Computed values

Crystal	Symmetry	Case	Method	V/N [Å³ per atom]	experiment
HfO2	Pca21	-2% biaxial strain in the (100) plane	r2SCAN meta-GGA	10.8	unstrained HfO2 (P21/c): volume 11.53 Å³/atom (diffraction)
AsIn4PSb2	#82	-	MACE-MPA-0+D3(BJ) (machine-learned potential)	30.6	-